When KCaI₃ in #127 is calculated with DFT (PBE), the ΔH_f is -1.68 eV/atom.

We ran PBE+D2 on TiO₂ in #154 (+1.6% isotropic strain within the (0001) plane) and found that its elastic strain energy is 1.909 meV atom⁻¹ and its mean biaxial stress (tension positive) is 1.056 GPa.

Experimentally, Ir (Fm-3m) at ambient pressure has a volume of 14.15 Å³/atom (diffraction). When fcc Ir in Fm-3m (at 4 GPa) is calculated with r2SCAN meta-GGA, the V/N is 14.1 Å³/atom.

When InGa7Se8 in P3m1 (+3.6% shear strain between [1-100] and [0001]) is calculated with RPBE+D3, the hole effective mass (harmonic mean over directions) is 0.275 m_0.

When Bi₃SbTe₆ in #166 is calculated with PBE+D3(BJ), the V/N is 33.1 Å³/atom.

When a two-dimensional crystal of ZrTiS₂Se₂ (+0.5% uniaxial strain along the shortest lattice vector) is calculated with DFT (PBEsol) (remark: doubtful), the average DOS within approximately ±0.2 eV of the Fermi level is 0.124 states/eV per atom.

When cubic SrTiO3 in Pm-3m (+1.6% uniaxial strain along [110]) is calculated with DFT (PBEsol), the elastic strain energy is 2.605 meV atom⁻¹ and the uniaxial normal stress (compression negative) is 4.479 GPa.

When Cu₂BrI in #26 is calculated with GFN1-xTB (tight binding) (remark: without LO-TO splitting), the highest-frequency Γ mode without LO–TO splitting is 191 1/cm.